Ti2CN (space group I41/amd, tetragonal) by DFT (r2SCAN) -> B_0 281 GPa
lanthanum silver bismuth antimonide LaAgBiSb (space group P4/nmm, tetragonal) by DFT (r2SCAN) -> elastic shear modulus 32 GPa, modulus of elasticity in tension 83 GPa
scandium rhodium boride ScRhB2 (space group Pnma, orthorhombic) by DFT (r2SCAN) -> formation energy from the elements -0.84 eV per atom
thallium copper rhodium bromide Tl2CuRhBr6 (space group R-3, rhombohedral) by r2SCAN+rVV10 -> net magnetic moment μ 0.00 μ_B/atom
YHfSbO6 (space group P-31c) by DFT-PBE -> net magnetic moment μ 0.00 μ_B/atom
VSbOF5 (space group I4mm, tetragonal) by r2SCAN+U -> calculated direct gap E_g^dir 3.06 eV
sodium copper selenide NaCuSe (space group P63/mmc, hexagonal) by DFT (r2SCAN) -> formation energy from the elements -0.74 eV per atom
lead phosphate (space group C2/c, monoclinic) by DFT (r2SCAN) -> volume per atom 15.2 Å^3/atom; vs experiment: volume = 15.05 Å³/atom (diffraction)
Hf2Br3Cl3 (space group Pmmn) by hybrid DFT (HSE06) -> calculated direct gap E_g^dir 0.90 eV
palladium technetium fluoride PdTcF6 (space group P42nm, tetragonal) by hybrid DFT (HSE06) -> calculated direct gap E_g^dir 3.03 eV, D_calc 4.51 g/cm3
LiNiTaO4 (space group Imma) by r2SCAN+U -> largest atomic magnetic moment 1.68 μ_B, J_s 0.00 T, min(E_non-FM) − E_FM -5 meV per magnetic atom
lithium beryllium molybdenum oxide LiBe2MoO4 (space group R-3m, rhombohedral) by r2SCAN+U -> net magnetic moment μ 0.38 μ_B/atom
Pb2Fe3O6Br (space group P-1, triclinic) by r2SCAN+U -> formation energy from the elements -1.46 eV per atom
magnesium iron ruthenium oxide Mg2FeRuO6 (space group R32, rhombohedral) by r2SCAN+U -> formation energy from the elements -2.04 eV per atom
lithium nickel oxide (space group I41/amd, tetragonal) by r2SCAN+U -> formation energy from the elements -1.48 eV per atom; vs experiment: LiNiO2 (R-3m): formation enthalpy = -593.2 kJ/mol, or -1.537 eV/atom (powder, 298 K, high-temperature oxide melt drop solution calorimetry)
LiGaSi2O6 (space group Ibam, orthorhombic) by DFT (r2SCAN) -> calculated direct gap E_g^dir 5.38 eV
Sm2Co9Ga8 intermetallic (space group R-3m, rhombohedral) by DFT (r2SCAN) (remark: 4f moments left out) -> net magnetic moment μ 0.00 μ_B/atom
cobalt tin selenide Co2SnSe4 (space group P-42m, tetragonal) by DFT (r2SCAN) -> D_calc 5.32 g/cm3, E_coh 3.60 eV per atom
barium antimonide BaSb (space group C2/m, monoclinic) by the RPA on formation and cohesion (on PBEsol's orbitals) -> RPA formation energy -1.11 eV per atom, cohesive energy in the random-phase approximation 3.34 eV per atom
Na3BiMg2O6 (space group C2/m) by DD-r2SCANH with spin-orbit coupling -> calculated band gap E_g 3.99 eV
potassium iron oxide K13Fe4O17 (space group I4, tetragonal) by r2SCAN+U -> D_calc 2.76 g/cm3, decomposition energy (negative if stable) 36 meV/atom
SrThN2 (space group R-3m) by hybrid DFT (HSE06) -> calculated direct gap E_g^dir 1.87 eV
InSiSe3 (space group R-3, rhombohedral) by DD-RSH-CAM with spin-orbit coupling -> calculated band gap E_g 1.95 eV
CsBaBi intermetallic (space group P4/nmm, tetragonal) by r2SCAN+rVV10 -> D_calc 4.93 g/cm3, decomposition energy (negative if stable) 46 meV/atom, E_coh 2.74 eV per atom